Formula & Space group & System & measured & Method & Remark & Result \\
\hline
GeAs$_4$Te$_7$ & P$\bar{3}$m1, No. 164 & - & - & r2SCAN+D4 & - & calculated smallest direct band-gap energy E$_g$,dir 0.45 eV \\
InScTe$_3$ & R3m, No. 160 & - & - & DFT-HSE06 & - & calculated smallest direct band-gap energy E$_g$,dir 1.41 eV; calculated E$_g$^SOC 0.90 eV \\
Al$_2$CuAsSe$_2$ & I$\bar{4}$m2, No. 119 & - & - & DFT-HSE06 & - & calculated smallest direct band-gap energy E$_g$,dir 1.85 eV \\
BaSm2Te4 & Pnma & - & - & DFT-HSE06 & 4f levels left out & calculated smallest direct band-gap energy E$_g$,dir 1.34 eV; calculated E$_g$^SOC 1.13 eV \\
ScAl2F9 & P-3m1 & - & - & DFT-HSE06 & - & calculated smallest direct band-gap energy E$_g$,dir 9.36 eV \\
ordered CuGaTe$_{1.5}$S$_{0.5}$ & C2, No. 5 & - & - & HSE06+D3 & - & calculated smallest direct band-gap energy E$_g$,dir 1.65 eV; calculated E$_g$^SOC 1.49 eV; crystal density 5.90 g/cm³; formation energy with respect to competing phases 25 meV/atom \\
CaTi2SnO6 & P21/m & no spin & - & DFT-r2SCAN & - & calculated smallest direct band-gap energy E$_g$,dir 0.65 eV \\
Au$_4$NaF$_5$ & I4/m, No. 87 & - & - & DFT-HSE06 & - & calculated smallest direct band-gap energy E$_g$,dir 0.39 eV \\
YCsTe$_3$O$_8$ & R$\bar{3}$, No. 148 & - & - & DFT-HSE06 & - & calculated smallest direct band-gap energy E$_g$,dir 4.69 eV \\
Cs2ZrSe3 & Cmcm & - & - & DFT-HSE06 & - & calculated smallest direct band-gap energy E$_g$,dir 2.14 eV; calculated E$_g$^SOC 2.12 eV \\
Gd$_2$SrO$_4$ & Pnma, No. 62 & - & - & DFT-HSE06 & - & calculated smallest direct band-gap energy E$_g$,dir 5.10 eV; crystal density 7.28 g/cm³; formation energy with respect to competing phases 15 meV/atom \\
Ba$_2$SiTe$_4$ & P2$_1$/m, No. 11 & - & - & DFT-HSE06 & - & calculated smallest direct band-gap energy E$_g$,dir 1.83 eV \\
RbSrCl3 & Pm-3m & - & - & DFT-HSE06 & - & calculated smallest direct band-gap energy E$_g$,dir 6.17 eV \\
Ca2CoSi2O7 & P-421m & - & - & r2SCAN+U & - & calculated smallest direct band-gap energy E$_g$,dir 3.75 eV \\
BeMgSi$_2$P$_4$ & I$\bar{4}$, No. 82 & - & - & LAK & - & calculated smallest direct band-gap energy E$_g$,dir 2.00 eV \\
AlGa$_2$N$_3$ & Cmc2$_1$, No. 36 & - & AlGa2N3 (alloy, P63mc): band gap 4.09 eV (film, photoluminescence peak) & DFT-HSE06 & - & calculated smallest direct band-gap energy E$_g$,dir 4.02 eV \\